Mg2Cd2STe3 in Cm by WC -> K<sub>0</sub> 45 GPa
Ni4AuCuSn2 in Amm2 by SOGGA -> formation enthalpy -0.2 eV per atom
rock-salt PbSe, -1.2% uniaxial strain along [111] by r2SCAN -> volume 29 A^3/atom [lab value: unstrained PbSe (Fm-3m): volume = 28.67 Å³/atom (298 K, diffraction)]
ordered Sc<sub>0.4</sub>In<sub>0.2</sub>Al<sub>0.4</sub>N in R3m, rhombohedral by PBEsol (remark: without LO-TO splitting) -> highest phonon wavenumber at q = 0 (without LO–TO splitting) 705 cm^-1
potassium zinc oxide K<sub>2</sub>ZnO<sub>2</sub> in Ibam, orthorhombic by TASK -> calculated bandgap energy 4.3 eV
CuIr3 in Cmmm, -2.4% uniaxial strain along [100] by PBEsol -> min. optical phonon freq. at Γ (imag. as negative) 68.72 cm^-1
CaCu4In in F-43m by WC -> volume 15 A^3/atom
Nb4Ta3Mo2 in P-3m1 by TM (remark: doubtful) -> density of states within about 0.2 eV of the Fermi energy 1.040 states/eV per atom
Rh-Ag-Li compound Rh<sub>4</sub>AgLi in Pmmm, orthorhombic, +2.4% shear strain between [010] and [001] by r2SCAN -> min. optical phonon freq. at Γ (imag. as negative) 73.68 cm^-1
potassium cesium oxide KCsO in P4/nmm, tetragonal by SevenNet-l3i5 (machine-learned potential) -> min. optical phonon freq. at Γ (imag. as negative) -61.51 cm^-1
WV<sub>3</sub>Si<sub>2</sub>C<sub>2</sub> in P3m1, trigonal by PBEsol -> formation enthalpy -0.5 eV per atom
Cd5HgSe4Te2 in P3m1 by PET-OMat-S (machine-learned potential) -> volume 32 A^3/atom